## Fe3CoNi8 intermetallic (space group P2/m)
MEAM (force field) results
G_VRH: 93.18 GPa
Young's modulus E in the Hill approximation: 240.2 GPa

## Al4PAsSb2 (space group I-4)
MACE-MPA-0 (machine-learned potential) results
G_VRH: 32.29 GPa
Young's modulus E in the Hill approximation: 83.31 GPa
C11: 93.34 GPa
C12: 51.09 GPa
C13: 52.61 GPa
C33: 95.49 GPa

## SiSSe (space group P3m1)
PET-MAD-S 1.6+D3(BJ) (machine-learned potential) results
G_VRH: 30.35 GPa
Young's modulus E in the Hill approximation: 75.50 GPa
C11: 174.3 GPa
C12: 53.84 GPa
C13: 7.00 GPa
C33: 51.90 GPa

## CdHgMn2S4 (cadmium mercury manganese sulfide) (space group P3m1)
PET-OMat-S (machine-learned potential) results
remark: not the ground state
G_VRH: 16.98 GPa
Young's modulus E in the Hill approximation: 46.31 GPa
C11: 80.71 GPa
C12: 47.61 GPa
C13: 40.66 GPa
C33: 89.01 GPa

## rock-salt GaAs
PET-MAD-S 1.6 (machine-learned potential) results
G_VRH: 35.60 GPa
Young's modulus E in the Hill approximation: 93.23 GPa
C11: 165.6 GPa
C12: 39.51 GPa
C44: 23.81 GPa
Hill-averaged Poisson ratio: 0.309
experiment: GaAs (F-43m): shear modulus = 46.6 GPa, Young's modulus = 119 GPa (single crystal), Poisson's ratio = 0.24

## TaCu intermetallic (space group P-6m2)
MACE-MPA-0 (machine-learned potential) results
G_VRH: 17.19 GPa
Young's modulus E in the Hill approximation: 49.47 GPa
C11: 177.9 GPa
C12: 172.2 GPa
C13: 71.39 GPa
C33: 234.4 GPa

## Ba4ZnCdSn2 (space group R-3m)
SevenNet-0 (machine-learned potential) results
G_VRH: 6.47 GPa
Young's modulus E in the Hill approximation: 17.53 GPa
C11: 32.13 GPa
C12: 15.55 GPa
C13: 12.55 GPa
C33: 35.40 GPa

## CaTiO3 (space group Pm-3m), on the lattice of PbTiO3
MACE-MPA-0 (machine-learned potential) results
G_VRH: 83.99 GPa
Young's modulus E in the Hill approximation: 209.0 GPa
C11: 244.3 GPa
C12: 82.02 GPa
C44: 85.94 GPa
Hill-averaged Poisson ratio: 0.244
experiment: unstrained CaTiO3 (Pnma): shear modulus = 106 GPa (ultrasonic interferometry); unstrained CaTiO3 (perovskite, Pnma): Poisson's ratio = 0.25

## Rh
CHGNet 0.3.0 (machine-learned potential) results
G_VRH: 55.71 GPa
Young's modulus E in the Hill approximation: 154.4 GPa
C11: 271.8 GPa
C12: 202.9 GPa
C44: 76.85 GPa
Hill-averaged Poisson ratio: 0.386
experiment: shear modulus = 147.1 GPa (fcc), Young's modulus = 378 GPa (fcc, 293 K, dynamic), C11 = 413 GPa (fcc, 300 K), C12 = 194 GPa (single crystal), C44 = 184 GPa (single crystal), Poisson's ratio = 0.258

## IrNiCu2 (space group Cm)
SevenNet-0 (machine-learned potential) results
G_VRH: 53.40 GPa
Young's modulus E in the Hill approximation: 146.4 GPa
Hill-averaged Poisson ratio: 0.371
polycrystalline longitudinal sound velocity: 4.528 km/s
polycrystalline shear wave velocity: 2.051 km/s
elastic Debye temperature θD: 297.8 K

## InGaAsBi (space group Cm)
MACE-MPA-0 (machine-learned potential) results
G_VRH: 15.53 GPa
Young's modulus E in the Hill approximation: 41.40 GPa
Hill-averaged Poisson ratio: 0.333
polycrystalline longitudinal sound velocity: 3.159 km/s
polycrystalline shear wave velocity: 1.582 km/s
elastic Debye temperature θD: 167.6 K

## alpha-NaS (space group P-62m)
DFT-PBE results
G_VRH: 12.82 GPa
Young's modulus E in the Hill approximation: 33.19 GPa
C11: 50.28 GPa
C12: 19.64 GPa
C13: 10.62 GPa

## RuCo7 intermetallic (space group Cmm2)
PET-OMat-S (machine-learned potential) results
G_VRH: 98.77 GPa
Young's modulus E in the Hill approximation: 244.4 GPa
Hill-averaged Poisson ratio: 0.237
polycrystalline longitudinal sound velocity: 5.474 km/s
polycrystalline shear wave velocity: 3.213 km/s
elastic Debye temperature θD: 474.8 K

## InAlAsBi (space group Pmm2)
PET-OMat-S (machine-learned potential) results
G_VRH: 20.77 GPa
Young's modulus E in the Hill approximation: 53.72 GPa
Hill-averaged Poisson ratio: 0.293
polycrystalline longitudinal sound velocity: 3.545 km/s
polycrystalline shear wave velocity: 1.917 km/s
elastic Debye temperature θD: 202.2 K

## Al4PN3 (space group P-43m)
DFT (LDA) results
G_VRH: 90.16 GPa
Young's modulus E in the Hill approximation: 227.1 GPa
C11: 233.1 GPa
C12: 119.4 GPa
C44: 122.8 GPa
Hill-averaged Poisson ratio: 0.259

## CdCaF4 (space group Cmmm)
DFT-PBEsol results
G_VRH: 20.52 GPa
Young's modulus E in the Hill approximation: 56.55 GPa